Computed values

| formula | space group | case | functional | remark | result | experiment |
|---|---|---|---|---|---|---|
| ordered ZrSe$_{0.75}$S$_{0.25}$ | C2 | - | r²SCAN | - | unit-cell edge length a 5.031 Å; b 12.38 Å; lattice parameter c 5.030 Å; ρ 6.717 g cm⁻³; ⟨d$_{NN}$⟩ 2.702 Å; ∠(a, c) of the conventional cell 90.23 ° | - |
| CoFeSi | P3m1 | - | r²SCAN | - | DOS near E$_F$ (about ±0.2 eV) 0.232 states/eV per atom; spin polarisation in the vicinity of the Fermi level 95.41 %; maximum spin magnetic moment on a single atom 2.865 μB | - |
| Si$_2$H$_2$Cl$_4$ | P2$_1$/c | pressure: 2 GPa | HSE06+BSE | - | exciton binding energy (lowest direct state) 1.368 eV; first bright exciton energy E$_X$ 4.338 eV; index of refraction n at a wavelength of 589 nm accounting for electron-hole attraction 1.936 | - |
| ZnPd$_2$Y | Pmma | - | GGA-PBEsol | - | DOS near E$_F$ (about ±0.2 eV) 0.503 states/eV per atom | - |
| Pt$_3$NbS$_8$ | P-3m1 | under biaxial strain of +1.2% in the (0001) plane | v2-sregTM | - | DOS near E$_F$ (about ±0.4 eV) 0.207 states/eV per atom | - |
| Sn$_2$Cu$_4$Sr | I4/mcm | - | PET-OMat-S (machine-learned potential) | - | elastic constant C$_{44}$ 26.78 GPa; Poisson's ratio (Voigt–Reuss–Hill average) 0.341; speed of sound (longitudinal, polycrystalline) 3.911 km s⁻¹; transverse acoustic velocity v$_T$ in polycrystalline form 1.920 km s⁻¹; Debye temperature from elastic constants 241.1 K | - |
| Mn3P | Cmcm | - | r²SCAN | not the ground state | atomic volume 13.0 Å³ per atom | Mn3P (I-4): volume = 12.13 Å³/atom (diffraction) |
| PbCo$_2$Mg | P4/mmm | - | DFT-LDA | without LO-TO splitting | top zone-centre optical mode 309 cm⁻¹ | - |